Simulation summary

At the r²SCAN level, Cd₃F₂Br₂Cl₂ (#69) (remark: without LO-TO splitting) shows a maximum zone-center phonon frequency (no LO-TO splitting) of 501 cm-1.
According to optB88-vdW, PdNiSi₂ (#31) has an enthalpy of formation of -0.38 eV atom⁻¹.
According to rSCAN, Pd₃PtGe₂Si₂ (#6) (remark: doubtful: it includes the strain energy of another functional's geometry) has an enthalpy of formation of -0.48 eV atom⁻¹.
According to PBE, magnetite (Fe3O4) (Fd-3m) (-1.2% biaxial strain in the (001) plane) (remark: not the ground state) has an atomic volume of 10.9 Å³ per atom. As measured, unstrained Fe3O4 (Fd-3m) has a volume of 10.56 Å³/atom (diffraction).
At the SevenNet-0 (machine-learned potential) level, TiSi3Ge4 (P-43m) (remark: without LO-TO splitting) shows a maximum zone-center phonon frequency (no LO-TO splitting) of 328 cm-1.
According to HSE06, Hf₂ZrTiO₈ (#160) (at 8 GPa) has a calculated smallest direct gap of 3.751 eV.
According to revPBE, FePt2Ni (P4/mmm) (+2% uniaxial strain along [001]) has a DOS within ~0.2 eV of E_F of 0.797 states/eV per atom, a Fermi velocity averaged over the Fermi surface of 3.680 10⁵ m/s, an electron spin polarization in an energy window around E_F of -53.69 % and a largest on-site spin moment of 3.196 μB.
According to PBE, D88 pentamolybdenum trisilicide (-1% uniaxial strain parallel to [0001]) has an atomic volume of 14.5 Å³ per atom. Measurements on unstrained Mo5Si3 (I4/mcm) find a volume of 14.17 Å³/atom (diffraction).
At the rev-vdW-DF2 level, Ge₂As₂Te₅ (#164) shows an a of 4.153 Å, a c of 16.64 Å, a theoretical density of 6.234 g/cm^3, an average distance from each atom to its closest neighbor of 2.916 Å, a shortest Te nearest-neighbour distance of 2.860 Å and a maximum first-shell Te–neighbour separation r_max of 3.032 Å. Experiment gives it a = 4.084, c = 17.01 Å (trigonal) and a density of 6.3 g/cm³ (trigonal, X-ray density).
According to PBE+D3, MgZnSn2O6 (R3) (+3.6% biaxial strain in the (0001) plane) has an average electron effective mass of 0.19 m_e.
According to LDA, SrCaTi₂O₆ (#99) (remark: doubtful) has an average electron effective mass of 0.57 m_e.
At the PBE level, HfV₂C₂Si (#156) (ε_biax = -3.6% in the (0001) plane) shows a DOS within ~0.2 eV of E_F of 0.752 states/eV per atom and a direction-averaged in-plane stress σ_ip (positive for tension) of -10.80 GPa.
According to r²SCAN, Ir₃Pb (#221) has a DOS within ~0.2 eV of E_F of 1.289 states/eV per atom.
At the PBEsol level, AuCuSn₈ (#21) (+1% uniaxial strain parallel to [100]) (remark: doubtful) shows a DOS within ~0.2 eV of E_F of 0.464 states/eV per atom.
According to PBE, rock-salt RbF (Fm-3m) has a bulk modulus K of 25 GPa. Experiment gives it a bulk modulus of 26.68 GPa (NaCl structure, ultrasonic).
At the PBE+D3(BJ) level, CuGaSTe (I212121) (-1.6% biaxial strain in the (010) plane) (remark: doubtful: the gap is so narrow that the bands may be inverted) shows an average electron effective mass of 0.06 m_e.
At the vdW-DF-cx level, PdTe2 (Pbca) (remark: doubtful: it includes the strain energy of another functional's geometry) shows a ΔE relative to the pyrite structure of -4.810 meV per atom.
According to PBE, Cd₂AsI (#160) (remark: doubtful: it includes the strain energy of another functional's geometry) has an enthalpy of formation of -0.30 eV atom⁻¹.
According to rSCAN, B2 CuZn has an atomic volume of 12.5 Å³ per atom. In experiments on it, the volume is 12.77 Å³/atom (diffraction).
According to PBE+D3(BJ), K₄Bi₃ (#63) (remark: doubtful: it includes the strain energy of another functional's geometry) has an enthalpy of formation of -0.34 eV atom⁻¹.
According to PBEsol, AgTaN₂ (#166) has an average electron effective mass of 0.63 m_e.
At the PBE level, WTiO₄ (#12) (ε_biax = -1.5% in the (001) plane) shows an a of 9.779 Å, a unit-cell parameter b of 3.764 Å, a c of 7.974 Å, a theoretical density of 7.062 g/cm^3, an average distance from each atom to its closest neighbor of 1.946 Å and a shortest Ti nearest-neighbour distance of 1.910 Å.
At the SevenNet-l3i5 (machine-learned potential) level, Sn₂GeSi₅ (#156) shows an enthalpy of formation of 0.15 eV atom⁻¹.
According to PBE, BaHg₂CTe (#156) has a DOS within ~0.2 eV of E_F of 0.064 states/eV per atom.
According to PBE, a two-dimensional structure of Hf₃ZrSe₈ (+6% uniaxial strain along the shortest lattice vector, other dimensions fixed) has an IP of 5.70 eV.
According to rVV10, zirconium trisulphide (#11) (ε_biax = +2% in the (001) plane) has a calculated smallest direct gap of 1.294 eV. Experimentally, unstrained ZrS3 (ZrSe3 type, P21/m) has a smallest direct gap of 2.57 eV (single crystal, E perpendicular to b, optical absorption).
According to PBE+U, LaCo₂F₈ (#121) has a magnetic moment of 0.64 μB/atom.
At the PBE level, Ag₅Ti₂F₁₃ (#12) (remark: doubtful) shows an average electron effective mass of 3.30 m_e.
According to PBEsol, SnGeSi₂O₈ (#71) has an atomic volume of 9.3 Å³ per atom.
According to PBEsol, C54 TiSi2 (Fddd) (at 3 GPa) has an atomic volume of 13.5 Å³ per atom. In experiments on TiSi2 (Fddd) at ambient pressure, the volume is 14.14 Å³/atom (diffraction).
According to PBE, HfZrN₂ (#160) has an atomic volume of 15.1 Å³ per atom.
At the PET-OMAD-S (machine-learned potential) level, Cd₄ZnSe₂Te₃ (#44) shows a bulk modulus K of 45 GPa.